Computed values

crystal	symmetry	system	method	volume [Å³/atom]	observed
wurtzite ZnS	P63mc	-	PBE	20.2	volume 19.81 Å³/atom (diffraction)
Na2PdF6	Fm-3m	-	LDA	11.8	-
Ag2BaSe2	I4/mmm, No. 139	(001) in-plane biaxial strain of +1%	PBE	25.8	-
ordered Si0.5Ge0.25Sn0.25	P-4m2, No. 115	under uniaxial strain of -1% in the [001] direction	r²SCAN	24.1	-
Hf2ZrBa3O9	P4/mmm, No. 123	under uniaxial strain of -1.5% in the [001] direction	LDA	13.9	-
TaCoBa2O6	P4/mmm, No. 123	-	LDA	12.5	-
Sn4SSe2Te	Pm, No. 6	-	LDA	26.4	-
SnGeSi2O8	P3m1, No. 156	-	PBEsol	20.4	-